TiMoPt2Ni2 [C2/m], +2% biaxial strain in the (001) plane by PBE → lattice constant a 8.966 Å, lattice constant b 2.816 Å, lattice constant c 7.414 Å, density 12.59 g/cm³, mean distance to the nearest neighbour 2.639 Å, shortest distance from Ti to its first shell of neighbours 2.711 Å
Ba3ZrTi2O9 (barium zirconium titanium oxide) [No. 65] by PBE → lattice constant a 5.774 Å, lattice constant b 17.32 Å, lattice constant c 4.113 Å, density 6.000 g/cm³, mean distance to the nearest neighbour 2.171 Å, shortest distance from O to its first shell of neighbours 1.973 Å
Li-Cd-Bi compound LiCdBi [No. 216] by PBEsol → longitudinal speed of sound in a polycrystal 2.984 km/s, transverse speed of sound in a polycrystal 1.611 km/s, elastic Debye temperature 180.5 K
InLiO (indium lithium oxide) [No. 123], biaxial ε∥ = +4.5%, (110) plane by WC → density of states within about 0.2 eV of the Fermi level 0.174 states/eV per atom, mean Fermi velocity 6.706 10⁵ m/s
Cu-Ni-Sn compound Cu2NiSn [No. 6], shear strain of +4.5% between the [001] and [010] directions by LDA → density of states within about 0.2 eV of the Fermi level 0.429 states/eV per atom, energy relative to the unstrained cell 4.365 meV/atom, shear stress 2.429 GPa
Pd-Cu-Sn compound PdCuSn2 [No. 58] by MACE-MPA-0 (machine-learned potential) → formation energy -0.28 eV/atom
TiWTaC3 [P3m1] by PBE (remark: doubtful: it includes the strain energy of another functional's geometry) → formation energy -0.50 eV/atom
HfTa2C3 [I4/mmm] by PBEsol → volume 11.3 Å³/atom
GaN (gallium nitride) by r2SCAN (remark: without LO-TO splitting) → highest zone-center phonon frequency 697 cm-1; vs expt.: highest zone-centre phonon = 692 cm⁻¹ (300 K, inelastic x-ray scattering)
Ag-In-Cu-Sn compound AgInCuSn [No. 6] by PET-OMat-S (machine-learned potential) → lowest optical phonon at the zone centre (negative if imaginary) 35.66 cm⁻¹
MgSnO2 (magnesium tin oxide) [No. 166], at the lattice parameters of MgZnO2 by LDA (VWN) → density of states within about 0.2 eV of the Fermi level 0.139 states/eV per atom
GdSeS [No. 129] by MACE-MPA-0 (machine-learned potential) → formation energy -1.71 eV/atom
Ga4SeS3 [No. 156] by HSE06@PBE → calculated band gap 2.11 eV
CaPbZr2O6 (calcium lead zirconium oxide) [No. 123] by PBE → calculated band gap 2.97 eV
TiTaC2 (titanium tantalum carbide) [No. 12], ε_[001] = +0.75%, uniaxial by r2SCAN → longest distance from C to its first shell of neighbours 2.249 Å, mean transverse strain -0.153 %
Mg3Zn3W2N8 (magnesium zinc tungsten nitride) [No. 6], biaxial ε∥ = +3%, (001) plane by HSE06@PBE → calculated band gap 4.04 eV
KNaMnF4 [I4mm] by PW91 (remark: doubtful: it includes the strain energy of another functional's geometry) → formation energy -2.84 eV/atom
trigonal Se by TPSS → volume 27.9 Å³/atom; vs expt.: volume = 27.10 Å³/atom (diffraction)
RbTl2CrO3 (rubidium thallium chromium oxide) [No. 62] by PBE+U → formation energy -1.31 eV/atom
In2SeS [No. 187], P-6m2 site ordering, fraction of unlike pairs = 33% by PBE+D3(BJ) → volume 27.9 Å³/atom
TaSbO5 [Pm] by LDA → transverse speed of sound in a polycrystal 3.212 km/s, elastic Debye temperature 450.4 K
Mn-Co-Pt compound MnCoPt6 [No. 99], ε_[100] = +0.5%, uniaxial by PBEsol → volume 14.3 Å³/atom
Sc3InAlN5 (scandium indium aluminum nitride) [No. 107], biaxial ε∥ = +2%, (110) plane by PBEsol → volume 11.3 Å³/atom
YCl3 (yttrium chloride) [No. 176], -2.4% [0001] uniaxial strain, lateral dimensions fixed by PBEsol → mean electron effective mass 1.13 m_e